Computed values

Within MACE-MPA-0 (machine-learned potential), Ta2Nb3CN4 (#156) is found to have an average volume per atom of 11 Å3/atom.
ZnInGa3 (#8) was studied in DFT (PBEsol), where its average volume per atom equals 19 Å3/atom.
In2GaP2Sb (I-4m2) (at 0.5 GPa) was studied in r2SCAN meta-GGA, where its average volume per atom equals 26 Å3/atom.
Within HSE06 hybrid DFT, AuCd2AlSe4 (#121) is found to have an average volume per atom of 27 Å3/atom.
Within MACE-MPA-0+D3(BJ) (machine-learned potential), CaMn2O8 (#164) is found to have an average volume per atom of 16 Å3/atom.
YLuV2O8 (I-4m2) was studied in HISS, where its average volume per atom equals 13 Å3/atom.
Au2CaSiTe4 (#121) was studied in DFT (PBEsol), where its average volume per atom equals 31 Å3/atom.
Within r2SCAN meta-GGA, ordered Ge0.5Si2.5C (#160) is found to have an average volume per atom of 15 Å3/atom.
Within WC, Sr2Au2ZnSi5 (#38) is found to have an average volume per atom of 19 Å3/atom.
Within DFT (PBEsol), Sc5Nb2O12 (#12) (-1% (100) biaxial strain) is found to have an average volume per atom of 11 Å3/atom.
Within SevenNet-0 (machine-learned potential), Ag3CuIn2 (#6) is found to have an average volume per atom of 19 Å3/atom.
Within OFR2, Ag2In2Se3S (Pm) is found to have an average volume per atom of 27 Å3/atom.
Ca2ZnNi2 (#71) was studied in HSE06 hybrid DFT, where its average volume per atom equals 19 Å3/atom.
Within MACE-MPA-0 (machine-learned potential), LiCdGaTe3 (#8) is found to have an average volume per atom of 33 Å3/atom.
Within PET-OMat-S (machine-learned potential), InSb-IV (Cmcm) (+1.2% uniaxial strain along [100]) is found to have an average volume per atom of 30 Å3/atom. In the lab, unstrained InSb (F-43m) shows a volume of 34.12 Å³/atom (diffraction).
Within r2SCAN+D4, SrZn2GaSi (I4mm) (+2.4% uniaxial strain along [100]) is found to have an average volume per atom of 19 Å3/atom.
Within PET-MAD-S 1.6 (machine-learned potential), Sc2InAl3N6 (#156) is found to have an average volume per atom of 10 Å3/atom.
Within r2SCAN meta-GGA, LaMoN3 (Pmc21) is found to have an average volume per atom of 13 Å3/atom.
Within MS1, Nb2TaRh (#123) is found to have an average volume per atom of 17 Å3/atom.
Within DFT-LDA, ZrVLi (#129) (at 2.5 gigapascals) is found to have an average volume per atom of 17 Å3/atom.
Sr2Ir2AlSi (#99) (-4.5% (001) biaxial strain) was studied in DFT-LDA, where its average volume per atom equals 22 Å3/atom.
Within mBEEF, CsInCl2 (#166) is found to have an average volume per atom of 39 Å3/atom.
Within r2SCAN meta-GGA, GaBNP (#156) (-1.5% (10-10) biaxial strain) is found to have an average volume per atom of 12 Å3/atom.
Within r2SCAN meta-GGA, AgGaTe2 (#160) is found to have an average volume per atom of 31 Å3/atom. Measurements on AgGaTe2 (I-42d) find a volume of 29.51 Å³/atom (diffraction).